Computed values

| formula | space group | system | theory | remark | result | measured |
|---|---|---|---|---|---|---|
| strontium orthostannate | Fddd | - | r²SCAN | - | atomic volume 17.7 Å^3/atom | - |
| silver | Im-3m | - | GGA-PBEsol | - | atomic volume 16.8 Å^3/atom | Ag (Fm-3m): volume 16.87 Å³/atom (diffraction) |
| La3YLu2O9 | P3m1 | +0.5% uniaxial strain along [0001] | GGA-PBEsol | - | strain energy 0.088 meV atom⁻¹; tension-positive uniaxial stress 0.524 GPa | - |
| Cd2MnPN4 | Amm2 | on the lattice of Zn2MnPN4 | HISS | - | max. atomic spin moment ms 3.385 μB | - |
| MnFeCo2Ni4 | Pmm2 | - | MEAM (force field) | - | atomic volume 11.3 Å^3/atom | - |
| ordered MoTe1.25S0.75 | Cm | - | HSE | - | calculated bandgap 1.07 eV | - |
| Ti4Mn2Rh4Au2Al3Ga | Fmm2 | -1.5% uniaxial strain along [010] | r²SCAN | - | d_max from Al to its first coordination shell 3.391 Å; average strain perpendicular to the loading direction 0.525 % | - |
| BiSbO2Se | Cmmm | -2.25% biaxial strain in the (001) plane, other dimensions held | r²SCAN | doubtful: the gap is so narrow that the bands may be crossed or inverted | calculated bandgap 0.05 eV | - |
| Ca4MgIn3 | R-3m | - | HSE | - | atomic volume 29.1 Å^3/atom | - |
| SrPd5Ga2 | Immm | +2.4% biaxial strain in the (100) plane, other dimensions held | r²SCAN | - | average distance from each atom to its closest neighbor 2.600 Å; shortest bond length from Sr to its first coordination sphere 3.360 Å; d_max from Sr to its first coordination shell 3.987 Å | - |
| Nb4Co4SiGe3 | P-43m | - | GGA-PBEsol | doubtful | hole effective mass (harmonic mean over directions) 0.561 mₑ | - |
| C34H24Te2 | C2/c | - | rVV10 | - | hole effective mass (harmonic mean over directions) 1.168 mₑ | - |
| Zr3As4 | I-43d | -2.4% uniaxial strain along [001] | MS-PBEl | - | near-Fermi-level density of states (DOS, window half-width ≈ 0.4 eV) 0.250 states/eV per atom | - |
| InGaAs2 | Pmm2 | - | PBEsol+D3 | doubtful | avg. Fermi velocity vF 10.60 10⁵ m/s | - |
| Zr6CAs | R-3 | - | SevenNet-0 (machine-learned potential) | - | lowest q = 0 optical phonon frequency ν_opt (minus sign if imaginary) 65.98 cm-1 | - |
| Zr2HfS2Se4 | P3m1 | - | MS-PBEl | - | electron band mass 0.52 mₑ | - |